According to DFT-r2SCAN, MoVSeTe3 (P3m1) (remark: doubtful: it includes the strain energy of another functional's geometry) has a formation energy from the elements of -0.5 eV per atom.
At the DFT-r2SCAN level, YScInN3 (P3m1) (+3% biaxial strain in the (0001) plane, other dimensions held) shows a theoretical Eg (direct) of 2.311 eV.
According to MACE-MPA-0+D3(BJ) (machine-learned potential), ordered SnS1.6Se0.4 (P3m1) has a C44 of 11.14 GPa and a ν_VRH of 0.248.
According to r2SCAN+rVV10, NiPdSi2 (P21) (at 12 GPa) has a density of states at the Fermi level of 0.220 states/eV per atom.
At the PBE+D3(BJ) level, NbSbBr (P3m1) (-0.5% biaxial strain in the (0001) plane) shows a lattice strain Δd/d0 of the (0001) planes of 0.259 %.
At the DFT (LDA) level, PtCo (Pm-3m) shows a formation energy from the elements of 0.1 eV per atom. Experiment gives PtCo (P4/mmm) a formation enthalpy of -25 kJ/mol (thermochemical compilation).
At the PET-OMat-S (machine-learned potential) level, cubic bismuth tin oxide (+3% biaxial strain in the (001) plane) shows a volume per atom of 15 Å³/atom.
According to DFT-PBEsol, MnFe2PdB2 (Cmm2) (on the lattice of MnFe2CoB2) has a DOS near EF (about ±0.4 eV) of 0.830 states/eV per atom, a spin polarisation of the electronic states near the Fermi level of 1.79 % and a largest single-site spin moment (m_max) of 1.672 μ_B.
At the DFT-PBEsol level, Co3Pd (Fm-3m) (remark: doubtful) shows a spin polarisation of the electronic states near the Fermi level of -75.56 %.
At the DFT-PBE level, AuSbO2 (R-3m) (remark: doubtful) shows a DOS near EF (about ±0.2 eV) of 0.060 states/eV per atom.
According to DFT-PBE, SbGa7PAs7 (Cm) has an average nearest-neighbor distance at the 4-coordinate Sb site of 2.763 Å.
At the AM05 level, GaAl5As6 (Cm) shows a theoretical electronic band gap of 1.1 eV.